Task: estimate the r²SCAN+rVV10 result for Sb3SeCl7 (space group #8).
Answer: mean net atomic charge of Sb from Bader analysis 1.53 e, mean net atomic charge of Se from Bader analysis -0.59 e and mean net atomic charge of Cl from Bader analysis -0.57 e

Task: estimate the r2SCAN meta-GGA result for Y3Mg2Pd3In (space group Amm2).
Answer: interband imaginary permittivity ε″ at 0.5 eV 94, interband imaginary permittivity ε″ at 0.75 eV 53, interband imaginary permittivity ε″ at 1 eV 35, interband imaginary permittivity ε″ at 1.25 eV 22, interband imaginary permittivity ε″ at 1.5 eV 15 and interband imaginary permittivity ε″ at 2 eV 15

Task: estimate the r²SCAN+rVV10 result for AgMnP2Se6 (space group #5).
Answer: average Bader volume of Ag 18.9 Å³, average Bader volume of Mn 11.9 Å³, average Bader volume of P 14.6 Å³ and average Bader volume of Se 29.2 Å³

Task: estimate the HSE06 hybrid DFT result for CuInV4S8 (space group #119).
Answer: calculated bandgap energy 1.60 eV

Q: What does r²SCAN+U+rVV10 give for CoSb2F8 (space group #12)?
A: The electron effective mass mn* (density of states) is 2.3 m_e, the effective density of states in the conduction band at 300 K is 8.9e+19 per cm³, the spacing of the two lowest conduction bands in the spin channel of the CBM is 0.08 eV, the separation between the spin-up and spin-down conduction band minima is 0.15 eV, the effective mass of a hole (m*h) is 5.9 m_e and the hole DOS mass mdh is 5.5 m_e.

Q: What does r2SCAN meta-GGA give for Zr2Cu2In (space group P42/mnm)?
A: The number of 4d electrons per zirconium atom in filled states is 3.2, the centroid of the occupied Zr 4d PDOS (EF = 0) is -2.02 eV, the number of 3d electrons per copper atom in filled states is 9.6, the centroid of the occupied Cu 3d PDOS (EF = 0) is -3.58 eV, the number of 5s electrons per indium atom in filled states is 1.1 and the centroid of the occupied In 5s PDOS (EF = 0) is -6.18 eV.

Task: estimate the r2SCAN meta-GGA result for YNi2Si3 (space group #139).
Answer: ratio of absorption cross-section to particle volume for a small sphere suspended in water at wavelengths of 400 to 700 nm 15 μm²/μm³ and ratio of absorption cross-section to particle volume for a small sphere suspended in water at wavelengths of 700 to 1350 nm 7.6 μm²/μm³

Task: estimate the r²SCAN+rVV10 result for Ba2U3S9 (space group #15).
Answer: magnetic moment per atom 0.00 Bohr magnetons per atom

Task: estimate the r²SCAN+U result for CsFeAlF6 (space group #62).
Answer: ΔEf -3.33 eV/atom

Task: estimate the r2SCAN meta-GGA result for Sr3Al4 (space group Cmcm).
Answer: product of resistivity and electron mean free path along the least favourable axis 102 ×10⁻¹⁶ Ω m²

Measurements on BaLu2Se4 (Pnma) find a volume of 27.54 Å³/atom (293 K, diffraction).
Task: estimate the r²SCAN+rVV10 result for BaLu2Se4 (space group Pnma).
Answer: V/N 27.4 Å^3/atom

Q: What does r²SCAN+U+rVV10 give for Cd3VCl8 (space group #166)?
A: The hole eff. mass (ab plane) is 16 m_e and the mh* (∥ c) is 36 m_e.

Q: What does r²SCAN+rVV10 give for CH3O3PPb (space group R-3)?
A: The average electron effective mass is 1.50 m_e.

Q: What does r2SCAN meta-GGA give for Ra2LaBiO6 (space group #148)?
A: The Vzz(Ra) is 5.68 ×10²¹ V/m², the EFG asymmetry (Ra) is 0.00, the Vzz(La) is 2.21 ×10²¹ V/m², the EFG asymmetry (La) is 0.00, the La quadrupolar coupling constant CQ (absolute value) is 11.0 MHz and the highest ν_NQR(La) is 2.35 MHz.

Q: What does r2SCAN meta-GGA give for Li6Yb(BO3)3 (space group #14)?
A: The shortest B–O distance is 1.35 angstrom, the shortest Li–O distance is 1.83 angstrom and the shortest Yb–O distance is 2.27 angstrom.

Task: estimate the r²SCAN+U result for Ca3UTi4O12 (space group Pm).
Answer: V/N 11.4 Å^3/atom

Task: estimate the r2SCAN meta-GGA result for K2CuFe(CN)6 (space group C2/m).
Answer: electron effective mass mn* (density of states) 9.4 m_e, effective density of states in the conduction band at 300 K 7.3e+20 per cm³, spacing of the two lowest conduction bands in the spin channel of the CBM 3.40 eV, separation between the spin-up and spin-down conduction band minima 3.36 eV, effective mass of a hole (m*h) 4.4 m_e and hole DOS mass mdh 4.5 m_e

Q: What does r2SCAN meta-GGA give for Pb4GeTe5 (space group #79)?
A: The band gap Eg neglecting spin-orbit coupling (r2SCAN) is 1.08 eV.

Task: estimate the r2SCAN meta-GGA result for NiInTiS3 (space group #11).
Answer: density of states at the Fermi level 0.46 per eV per atom

Q: What does r²SCAN+rVV10 give for PuBr2 (space group #186)?
A: The shortest Pu–Br distance is 2.95 angstrom.

Q: What does r2SCAN meta-GGA give for La12Si5Bi (space group #71)?
A: The number of 5d electrons per lanthanum atom in filled states is 2.2, the centroid of the occupied La 5d PDOS (EF = 0) is -1.47 eV, the number of 4f electrons per lanthanum atom in filled states is 0.1, the centroid of the occupied La 4f PDOS (EF = 0) is -1.25 eV, the number of 3p electrons per silicon atom in filled states is 2.8 and the centroid of the occupied Si 3p PDOS (EF = 0) is -2.16 eV.

Task: estimate the r2SCAN meta-GGA result for SrTiPt2Zn (space group #119).
Answer: Vzz(Sr) 5.15 ×10²¹ V/m², EFG asymmetry (Sr) 0.00, Sr quadrupolar coupling constant CQ (absolute value) 38.0 MHz, highest ν_NQR(Sr) 6.33 MHz, Vzz(Ti) 0.70 ×10²¹ V/m² and EFG asymmetry (Ti) 0.00

When VIr (P4/mmm) is measured, the volume is 14.00 Å³/atom (diffraction).
Q: What does r2SCAN meta-GGA give for VIr (space group #63)?
A: The V/N is 13.7 Å^3/atom.

Q: What does r²SCAN+rVV10 give for LiTlCdSe3 (space group Cm)?
A: The average Bader volume of Li is 3.7 Å³, the average Bader volume of Tl is 26.4 Å³, the average Bader volume of Cd is 22.3 Å³ and the average Bader volume of Se is 37.0 Å³.

Q: What does r2SCAN meta-GGA give for the 119Sn Mössbauer spectrum of Zr6NiSn2 (space group P-62m)?
A: The δ(Sn) relative to CaSnO3 or SnO2 is 1.72 mm/s, the QS(Sn) is -1.14 mm/s, the Vzz(Sn) is 13.7 ×10²¹ V/m² and the EFG asymmetry (Sn) is 0.00.

Task: estimate the r²SCAN+rVV10 result for TlYBr4 (space group #12).
Answer: average electron effective mass 0.95 m_e

Task: estimate the r²SCAN+U result for BiZnCrO5 (space group P21/c).
Answer: effective mass of holes at an angle of 5° to [10−1] 3.0 m_e, effective mass of holes in the b direction 9.0 m_e and effective mass of holes at an angle of 20° to [101] 9.8 m_e

Task: estimate the r2SCAN meta-GGA result for La3Pd3Ge (space group Imm2).
Answer: shortest Pd–Ge distance 2.49 angstrom, distance between nearest palladium atoms 2.76 angstrom, shortest La–Pd distance 3.03 angstrom and shortest La–Ge distance 3.07 angstrom

Task: estimate the r²SCAN+U+rVV10 result for V2BrCl3 (space group #12).
Answer: shortest V–Cl distance 2.48 angstrom and shortest V–Br distance 2.62 angstrom

Task: estimate the r2SCAN meta-GGA result for MgInSn3 (space group #40).
Answer: width of the energy range where the principal components of Re ε differ in sign 0.00 eV and mean imaginary dielectric constant ε₂ due to interband transitions at wavelengths of 800 to 2500 nm 42

Task: estimate the r2SCAN meta-GGA result for Ni2RhPt9 (space group #123).
Answer: DOS(EF) (with SOC) 1.24 per eV per atom and binding energy per atom relative to free atoms (SOC included) 5.12 eV/atom

Q: What does r²SCAN+U give for K2TiF5 (space group #62)?
A: The depth of the opposite-spin VBM below the overall VBM is 4.42 eV and the onset of opposite-spin states above the bottom of the conduction band is 0.65 eV.